LiBe₄P₃(001) (I-4m2) by DFT-r2SCAN -> ionization potential 4.01 eV
Zn₃MoO₅ (P3) by DFT-r2SCAN -> E_form -1.75 eV per atom
Nb₂Cr₂Mn₂Ga₃C₃ (C2/c) by DFT-r2SCAN -> shear modulus μ 98 GPa, Young's modulus 239 GPa
Mg₃SeO₆ (R-3) by DFT-HSE06 -> computed smallest direct band-gap energy Eg,dir 4.88 eV
zinc-blende nickel monocarbide by r2SCAN+rVV10 -> net spin moment 0.00 μB/atom
MoMnSb2 (Cm) by r2SCAN+rVV10 (remark: the magnetic order is undecided) -> net spin moment 0.92 μB/atom
LaNiInRuO₆ (R3) by r2SCAN+U -> V/N 12.0 A^3/atom
KSr₂RuNb₂O₉ (P2/m) by DFT-PBEsol -> compression modulus 188 GPa
MoTcBr₇ (P-1) by r2SCAN+rVV10 -> net spin moment 0.00 μB/atom
NaLa2Nb6W3Te3O36 (P-3m1) by DFT-PBEsol -> V/N 13.7 A^3/atom
PdScAlTe₅ (P-1) by r2SCAN+rVV10 -> V/N 28.6 A^3/atom
Ni5Fe6TiO16 (P2/m) by r2SCAN+U -> computed band gap 1.75 eV
vanadium diselenide (Pa-3) by r2SCAN+D4 -> compression modulus 80 GPa; vs experiment: VSe2 (1T trigonal, P-3m1): bulk modulus 46.5 GPa (300 K, high-pressure powder x-ray diffraction)
AgCuAl₂O₄ (P-6m2) by DFT-r2SCAN -> net spin moment 0.00 μB/atom
RbMnP (I4/mmm) by r2SCAN+rVV10 -> computed band gap 0.00 eV
Ba₂Ni₂O₅ (R-3m) by r2SCAN+U -> E_form -1.80 eV per atom